Calculated properties

hcp elemental ruthenium, at 9 GPa by DFT (PBEsol) => volume 13.0 Å³ per atom; vs lab value: Ru (P63/mmc) at ambient pressure: volume 13.55 Å³/atom (diffraction)
rock-salt hafnium(III) nitride, -3.6% biaxial strain in the (110) plane, other dimensions held by r2SCAN meta-GGA => density of states within about 0.2 eV of the Fermi level 0.271 states/eV per atom, mean Fermi velocity 11.68 10⁵ m/s, Drude plasma energy (mean over directions) 9.798 eV, resistivity times mean free path, ρλ (mean over directions) 6.277 10⁻¹⁶ Ω m², energy relative to the unstrained cell 68.73 meV/atom, mean in-plane stress, positive in tension -28.88 GPa; vs lab value: HfN (Fm-3m): plasma energy 8.01 eV (film, 295 K, Drude-Lorentz fit to published optical spectra)
nickeline (nickel monoarsenide), at 2 GPa by DFT (PBEsol) => elastic constant C13 120.6 GPa, elastic constant C33 254.6 GPa, elastic constant C44 69.19 GPa, Poisson's ratio (Hill average) 0.349, longitudinal speed of sound in a polycrystal 5.417 km/s, transverse speed of sound in a polycrystal 2.610 km/s
C15 ZrMo2 [Fd-3m], at 2.5 GPa by r2SCAN meta-GGA => density of states within about 0.2 eV of the Fermi level 0.508 states/eV per atom, Drude plasma energy (mean over directions) 5.168 eV, resistivity times mean free path, ρλ (mean over directions) 11.79 10⁻¹⁶ Ω m²
VZr2N3 (vanadium zirconium nitride) [#139] by DFT-LDA (remark: not the ground state; doubtful) => formation energy -1.83 eV per atom
zinc telluride [#216] by PBEsol+D3(BJ) => electron effective mass 0.09 electron masses; vs lab value: electron mass 0.13 m_e
rhombohedral elemental antimony, at 1 GPa by DFT (PBEsol) => change in volume -2.181 %
famatinite-type In0.25Ga0.75P by DFT-LDA => formation energy -0.34 eV per atom
rock-salt sodium bromide by PET-MAD-S 1.6 (machine-learned potential) => volume 26.3 Å³ per atom; vs lab value: volume 26.65 Å³/atom (305 K, diffraction)
ZnO [F-43m], at 1.5 GPa by PET-OMAD-S (machine-learned potential) => longitudinal speed of sound in a polycrystal 5.866 km/s, transverse speed of sound in a polycrystal 2.536 km/s, elastic Debye temperature 376.0 K; vs lab value: ZnO (P63mc) at ambient pressure: longitudinal speed of sound 5.96 km/s (Voigt-Reuss-Hill average of measured elastic constants); ZnO (ZnO structure, P63mc) at ambient pressure: transverse speed of sound 2.8 km/s (polycrystal); ZnO (wurtzite, P63mc) at ambient pressure: Debye temperature 416 K (extrapolated to 0 K)
β-cristobalite silicon(IV) oxide [#122], +2.25% biaxial strain in the (001) plane by r2SCAN meta-GGA => lattice constant a 5.076 Å, lattice constant c 7.267 Å, density 2.131 g/cm³, mean distance to the nearest neighbour 1.612 Å, shortest distance from Si to its first shell of neighbours 1.612 Å, longest distance from Si to its first shell of neighbours 1.612 Å; vs lab value: unstrained SiO2 (hexagonal quartz-like): density 2.65 g/cm³; unstrained SiO2 (β-cristobalite, I-42d): a = 5.07, c = 7.17 Å
wurtzite AlN [P63mc], at 4 GPa by DFT (PBEsol) => change in volume -1.896 %